1. Ta3CN2 (space group Amm2): DFT-HSE06 lowest optical phonon at the zone centre (negative if imaginary) 136.3 cm⁻¹
2. V-Zn compound VZn3 (space group No. 221): vdW-DF-C09 volume 13.2 Å³ per atom [experimental value: volume 14.24 Å³/atom (diffraction)]
3. L12 TiPd3, -1% (001) biaxial strain: DFT-r2SCAN density of states within about 0.2 eV of the Fermi level 0.492 states/eV per atom, mean Fermi velocity 2.307 10⁵ m/s, energy relative to the unstrained cell 2.523 meV/atom, mean in-plane stress, positive in tension -2.888 GPa
4. Mg-Mo-Cu compound MgMoCu2 (space group No. 123): DFT-PBEsol lowest optical phonon at the zone centre (negative if imaginary) 141.5 cm⁻¹
5. FrTl2NbS4 (space group I-42m): DFT-PBEsol volume 30.8 Å³ per atom
6. Nb2AlC (space group R-3m), +3% biaxial strain in the (0001) plane, other dimensions held: DFT-r2SCAN density of states within about 0.2 eV of the Fermi level 0.528 states/eV per atom, mean Fermi velocity 4.351 10⁵ m/s, energy relative to the unstrained cell 31.10 meV/atom, mean in-plane stress, positive in tension 10.66 GPa
7. Cs2Na2Mg4Sb3As (space group I4mm): DFT-PBEsol (remark: doubtful) mean electronic relative permittivity 8.235, long-wavelength refractive index (mean over directions) 2.870
8. Hf-Ir-Au-Sn compound HfIrAuSn (space group No. 119): PET-OMAD-S (machine-learned potential) lowest optical phonon at the zone centre (negative if imaginary) 59.13 cm⁻¹
9. Cd4Zn2SeS3Te2 (space group No. 5), (001)-plane biaxial strain: -4.5%, cell clamped out of plane: MACE-MPA-0 (machine-learned potential) (remark: without LO-TO splitting) top optical phonon 305 cm⁻¹
10. lanthanum iron fluoride LaFeF6 (space group No. 225): PET-OMat-S (machine-learned potential) shear modulus (Hill average) 27.83 GPa, Young's modulus (Hill average) 74.19 GPa, elastic constant C11 186.3 GPa, elastic constant C12 17.85 GPa, elastic constant C44 10.26 GPa, Poisson's ratio (Hill average) 0.333
11. NiO (nickel oxide) (space group No. 166), -3% axial strain along [1-100] at fixed cross-section: DFT-HSE06 net moment 0.00 μB per atom
12. magnesium lutetium hafnium oxide MgLu2HfO6 (space group No. 148): MACE-MPA-0 (machine-learned potential) shear modulus (Hill average) 70.42 GPa, Young's modulus (Hill average) 174.7 GPa, elastic constant C11 319.8 GPa, elastic constant C12 116.1 GPa, elastic constant C13 34.51 GPa, elastic constant C33 131.2 GPa
13. Zr-Ag-Zn compound Zr4AgZn (space group No. 123): MACE-MPA-0 (machine-learned potential) (remark: without LO-TO splitting) top optical phonon 187 cm⁻¹
14. silver germanide AgGe (space group No. 63): r2SCAN+D3(BJ)-ATM density of states within about 0.2 eV of the Fermi level 0.334 states/eV per atom
15. Ca3InN (space group Pm-3m): SevenNet-l3i5 (machine-learned potential) bulk modulus 52 GPa
16. yttrium scandium indium nitride YScIn2N4 (space group No. 12), +2.4% (001) biaxial strain: DFT (LDA) calculated band gap 1.49 eV
17. Ca-Rh-Ag compound CaRhAg (space group No. 74): vdW-DF3-opt1 density of states within about 0.2 eV of the Fermi level 0.734 states/eV per atom
18. Mg-Y-Co compound Mg2YCo2 (space group No. 139): DFT-PBEsol net moment 0.09 μB per atom
19. Hg2Zn3Se4Te (space group No. 160): DFT-HSE06 calculated smallest direct gap 0.653 eV
20. lutetium tungsten oxide LuWO4 (space group No. 13): r2SCAN+SOC density of states within about 0.4 eV of the Fermi level 0.401 states/eV per atom
21. In4AlSb3P2 (space group No. 8), -0.5% (001) biaxial strain: DFT-r2SCAN volume 29.7 Å³ per atom
22. potassium niobium ruthenium oxide K2NbRuO6 (space group No. 225): TPSS volume 12.4 Å³ per atom
23. Ag2ZnSiSe4 (space group I-42m), on the lattice of Ag2ZnSiS4: DFT-r2SCAN calculated smallest direct gap 1.389 eV
24. RhGaS (space group Pmn21): optB86b-vdW calculated band gap 0.38 eV
25. BaAgGaGe2 (space group I-4m2): DFT-HSE06 (remark: doubtful: it includes the strain energy of another functional's geometry) energy of formation -0.37 eV per atom
26. Co-Mn compound CoMn7 (space group No. 225), in the CoNi7 lattice: DFT-r2SCAN net moment 0.76 μB per atom
27. BaZnInSn (space group R3m): DFT-PBEsol density of states within about 0.2 eV of the Fermi level 0.500 states/eV per atom, mean Fermi velocity 5.112 10⁵ m/s, shear modulus (Hill average) 15.95 GPa, Young's modulus (Hill average) 42.04 GPa, elastic constant C11 66.33 GPa, elastic constant C12 33.08 GPa
28. cubic zinc peroxide, +1% (001) biaxial strain: DFT-r2SCAN volume 9.7 Å³ per atom
29. AuIn3As2Te2 (space group P-4m2), on the lattice of AgIn3As2Te2: PET-OMat-S (machine-learned potential) lowest optical phonon at the zone centre (negative if imaginary) 23.86 cm⁻¹
30. hafnium niobium carbide HfNbC (space group No. 160), in the TiNbC lattice: PET-OMAD-S (machine-learned potential) (remark: without LO-TO splitting) top optical phonon 685 cm⁻¹
31. zirconium aluminum gallium carbide Zr6Al2GaC3 (space group No. 12), -1% (001) biaxial strain: optB88-vdW density of states within about 0.4 eV of the Fermi level 0.420 states/eV per atom
32. GaN (gallium nitride) (space group No. 160), +0.8% (0001) biaxial strain: DFT-PBEsol calculated smallest direct gap 1.662 eV [experimental value: unstrained GaN (wurtzite, P63mc): band gap 3.5 eV]